Simulation summary

Compound, Symmetry, System, Method, Result, experiment
Ag5Ti2, I4/mmm, -, EAM (force field), lowest optical-branch frequency at the BZ center (negative for an imaginary mode) 50.47 cm-1, -
MnLa2CdO6, R-3, -, DFT-PBEsol, hole eff. mass (directional harmonic avg.) 2.835 m_0; Hill-averaged shear modulus GH 36.60 GPa; E_Hill 101.3 GPa; elastic stiffness constant C11 237.7 GPa; elastic stiffness constant C12 127.0 GPa; elastic stiffness constant C13 90.18 GPa, -
In3S4, Cmmm, -, vdW-DF-cx, cell volume per atom 23.0 Å³/atom, In3S4 (Fd-3m): volume 22.02 Å³/atom (diffraction)
In4Al2NAs5, P3m1, -2% biaxial strain in the (0001) plane, N12, strain energy 8.413 meV per atom; mean in-plane stress (negative in compression) -2.806 GPa, -